Calculated properties

Q: What does PBEsol with the coupling to phonons give for CuAl2-type In₂Cu?
A: The Sommerfeld constant γ is 3.66 mJ/(mol K²).

Q: What does r2SCAN give for VGaO₄ (space group I4̄, #82)?
A: The net spin moment is 0.0 μB per atom.

Task: estimate the HSE06 result for InNbO3 (space group I41md).
Answer: theoretical direct band gap 0.98 eV

Q: What does r2SCAN give for NdLi₅B₁₆O₂₈ (space group P1, #1)?
A: The r2SCAN full-QHA average linear CTE at room temperature is 5.1 ppm/K and the degree of cancellation of the positive thermal expansivity contribution by negative-γ phonon modes at room temperature (r2SCAN meta-GGA) is 13 %.

Task: estimate the r2SCAN result for Cs2PtHg (space group R3m).
Answer: net spin moment 0.0 μB per atom

Q: What does r2SCAN+rVV10 give for ThSbAs (space group I4/mmm, #139)?
A: The decomposition energy ΔE_d (compound minus competing phases) is 26 meV per atom and the total DOS at the Fermi energy is 0.26 per eV per atom.

Q: What does r2SCAN+rVV10 give for Ge₂TeSe (space group Cm, #8)?
A: The net spin moment is 0.0 μB per atom.

Task: estimate the r2SCAN+rVV10 result for BaSrZnN2 (space group P4/mmm).
Answer: modulus of elasticity in shear 30 GPa and elastic modulus 78 GPa

Task: estimate the r2SCAN result for CrP (space group P6̄m2, #187).
Answer: ΔH_f -0.4 eV atom⁻¹
Experiment gives CrP (Pnma) a formation enthalpy of -106.7 kJ/mol (298 K, relative to red phosphorus).

Task: estimate the PBEsol result for ReNbSi (space group P6̄2m, #189).
Answer: net spin moment 0.0 μB per atom

Q: What does r2SCAN+rVV10 give for InBaKBr₄ (space group I2₁2₁2₁, #24)?
A: The ΔH_f is -1.8 eV atom⁻¹.

Q: What does r2SCAN+D4 give for ZrTe₃ (space group P2₁/m, #11)?
A: The V/N is 30 Å³/atom.
Measurements on ZrTe3 (P21/m) find a volume of 28.95 Å³/atom (293 K, diffraction).

Task: estimate the r2SCAN result for UBa₂O₅ (space group C2/c, #15).
Answer: mass density 6.73 g/cm^3, decomposition energy ΔE_d (compound minus competing phases) -19 meV per atom and cohesive energy per atom 6.34 eV atom⁻¹

Q: What does r2SCAN give for cubic Na3PSe4 (space group I-43m)?
A: The V/N is 24 Å³/atom.

Task: estimate the r2SCAN result for PtMg (space group Pm3̄m, #221).
Answer: net spin moment 0.0 μB per atom

Task: estimate the r2SCAN result for LaPdIn2 (space group Cmcm).
Answer: V/N 24 Å³/atom
In experiments on LaPdIn2 (Cmcm), the volume is 23.24 Å³/atom (diffraction).

Task: estimate the r2SCAN result for LuNaSi (space group F4̄3m, #216).
Answer: net spin moment 0.0 μB per atom

Task: estimate the a learned potential, quasi-harmonic to first order, on a structure that the potential relaxed and DFT didn't result for LuSr₂RbSi₂O₈ (space group P3̄, #147).
Answer: MLIP-predicted c-axis CTE at room temperature 13.8 ppm/K

Q: What does r2SCAN, from the Fermi surface give for Sn₂Rh (space group I4/mcm, #140)?
A: The average plasma frequency is 5.01 eV.

Q: What does r2SCAN, from the Fermi surface give for B20 RhGe?
A: The average plasma frequency is 1.69 eV.

Q: What does r2SCAN give for RhRb₃H₆ (space group Fm3̄m, #225)?
A: The V/N is 16 Å³/atom.

Task: estimate the r2SCAN result for NaIOF₂ (space group Cmcm, #63).
Answer: theoretical direct band gap 2.92 eV

Q: What does HSE06 give for Au₂NaK₃As₂ (space group P2₁/m, #11)?
A: The theoretical direct band gap is 1.38 eV.

Q: What does r2SCAN give for fergusonite-type TaSmO₄?
A: The V/N is 13 Å³/atom.

Task: estimate the r2SCAN result for TlZn₂Sb₂ (space group I4cm, #108).
Answer: net spin moment 0.0 μB per atom

Task: estimate the r2SCAN result for CuRbO (space group Cmcm, #63).
Answer: clamped-ion permittivity ε_∞ computed with the r2SCAN functional 3.67

Task: estimate the r2SCAN+rVV10 result for Nb3TeCl7 (space group P3m1).
Answer: ΔH_f -1.5 eV atom⁻¹

Q: What does PBEsol give for As₃P (space group R3m, #160)?
A: The V/N is 20 Å³/atom.

Task: estimate the PBEsol result for ULi₂O₄ (space group C2/m, #12) (temperature: 300).
Answer: largest principal value of the PBEsol BTE lattice thermal conductivity tensor at room temperature 20.86 W/m-K, κ_L along the lowest-κ_L direction (PBEsol, 300 K) 5.53 W/m-K, lattice thermal conductivity anisotropy ratio (max/min) at room temperature in PBEsol 3.8, average lattice thermal conductivity of the isotopically pure crystal at room temperature (BTE, PBEsol) 11.53 W/m-K, average fractional linewidth Γ/ω at room temperature from the phonon BTE with PBEsol force constants 2.5 % and κ_C/(κ_P + κ_C) at room temperature (PBEsol phonon BTE) 3 %

Task: estimate the r2SCAN+rVV10 result for GaInCdTe₄ (space group I4̄, #82).
Answer: V/N 33 Å³/atom

Task: estimate the r2SCAN+rVV10 result for Ta₂Be₂MgN₄ (space group R3̄m, #166).
Answer: ΔH_f -1.2 eV atom⁻¹

Q: What does Boltzmann equation in PET-OMAD (on a structure that the potential relaxed and DFT didn't) give for BeSrP₂ (space group P2₁/m, #11) (temperature: 300)?
A: The average lattice thermal conductivity at room temperature from the Boltzmann transport equation with a machine-learned potential is 7.60 W/m-K, the largest principal value of the lattice thermal conductivity tensor at room temperature (machine learning interatomic potential, phonon BTE) is 11.20 W/m-K, the lowest directional lattice thermal conductivity at room temperature from the Boltzmann transport equation with a machine-learning interatomic potential is 4.60 W/m-K, the κ_L,max/κ_L,min at room temperature (MLIP, BTE) is 2.44, the average isotopically pure lattice thermal conductivity at room temperature (BTE, machine-learning potential) is 7.60 W/m-K and the mode-averaged relative phonon linewidth ⟨Γ/ω⟩ (MLFF + BTE, 300 K) is 1.4 %.